Simulation summary

Q: What does r2SCAN+rVV10 give for CdSnSeTe in P63mc?
A: The directional harmonic mean hole mass ⟨1/m_h*⟩⁻¹ is 0.296 m_e.

Task: estimate the PET-MAD-S 1.6+D3(BJ) (machine-learned potential) result for MoWAs2Br2 in P3m1.
Answer: ΔH_f -0.27 eV/atom

Q: What does rMS-RPBEl give for infinite-layer CuSrO2 in P4/mmm?
A: The calculated E_gap is 0.00 eV.
Experimentally, CuSrO2 (phase not stated) has an optical gap of 1.8 eV (charge-transfer gap).

Task: estimate the EAM (force field) result for Pt2Mo3W3 in P-4m2 (-1.2% (001) biaxial strain).
Answer: average volume per atom 16.8 Å^3/atom

Q: What does DFT (PBEsol) give for La2OSeF2 in R-3m (at 16 GPa)?
A: The directional harmonic mean hole mass ⟨1/m_h*⟩⁻¹ is 1.214 m_e.

Task: estimate the hybrid DFT (HSE06) result for Rh3Li2NaS6 in R-3 (uniaxial strain ε = -0.8% along [0001]).
Answer: average volume per atom 16.3 Å^3/atom

Q: What does MACE-MPA-0 (machine-learned potential) give for In5Y3 in Cmmm?
A: The incompressibility is 51 GPa.

Task: estimate the DFT (r2SCAN) result for Mg2BeSeTe2 in Imm2 (+2.4% (010) biaxial strain).
Answer: calculated E_gap 2.36 eV

Q: What does OFR2 give for Pd6MnNb in P4/mmm?
A: The DOS within ~0.2 eV of E_F is 0.364 states/eV per atom, the spin polarization around the Fermi energy is 26.35 % and the largest on-site spin moment is 4.073 μ_B.

Task: estimate the RPA@r2SCAN result for InNi2La in Amm2.
Answer: total-energy difference E − E_Pmma 96.81 meV atom⁻¹

Task: estimate the DFT (r2SCAN) result for Hf2GeSiO8 in P2/m.
Answer: mean distance d_avg of the 6 nearest atoms from the Ge site 1.921 angstrom

Q: What does r2SCAN+rVV10 give for hafnium pentatelluride in Cmcm?
A: The average volume per atom is 33.6 Å^3/atom.
Experiment gives it a volume of 32.95 Å³/atom (diffraction).

Q: What does rev-vdW-DF2 give for YPo in P63/mmc (remark: doubtful)?
A: The mean magnitude of the group velocity on the Fermi surface is 3.760 10⁵ m/s.

Task: estimate the r2SCAN+rVV10 result for BiMn2Na3O6 in C2/m (at 15 GPa).
Answer: largest on-site spin moment 3.591 μ_B

Q: What does DFT (r2SCAN) give for V2ScB6 in P6/mmm?
A: The lattice parameter along the a axis is 5.222 angstrom, the unit-cell edge length c is 6.412 angstrom, the ρ_calc is 4.643 g/cm^3 and the average nearest-neighbor distance is 1.944 angstrom.

Task: estimate the DFT (r2SCAN) result for Cd3Se2S in Pm.
Answer: directional harmonic mean hole mass ⟨1/m_h*⟩⁻¹ 0.304 m_e

Task: estimate the DFT (r2SCAN) result for Zr3HfSe12 in Cm (uniaxial strain ε = -3% along [010]).
Answer: electron effective mass m* 0.41 m_e

Task: estimate the r2SCAN+D3(BJ) result for TaMo3SSe7 in Pm.
Answer: DOS within ~0.4 eV of E_F 0.288 states/eV per atom

Q: What does hybrid DFT (HSE06) give for Ca2GeS4 in P21/m?
A: The average volume per atom is 23.1 Å^3/atom.

Q: What does DFT (r2SCAN) give for TiCsI3 in P63/mmc (under biaxial strain of +2% in the (10-10) plane, other dimensions fixed) (remark: doubtful: the run may have ended in a false, metastable or unconverged electronic or spin state)?
A: The DOS within ~0.2 eV of E_F is 0.852 states/eV per atom.

Task: estimate the DFT (r2SCAN) result for Au3Ge in Pm-3m.
Answer: aggregate compressional wave velocity V_P 2.870 km s⁻¹, polycrystalline transverse sound velocity 0.422 km s⁻¹ and Debye temperature (elastic) 54.97 K

Q: What does DFT (PBEsol) give for Mg4ZnS5 in R3m?
A: The average volume per atom is 21.8 Å^3/atom.

Task: estimate the hybrid DFT (HSE06) result for CoTiY2Si2 in P-4m2 (remark: doubtful: it includes the strain energy of another functional's geometry).
Answer: ΔH_f -0.71 eV/atom

Q: What does DFT (r2SCAN) give for IrCo6Ni5 in Cmmm?
A: The average volume per atom is 11.0 Å^3/atom.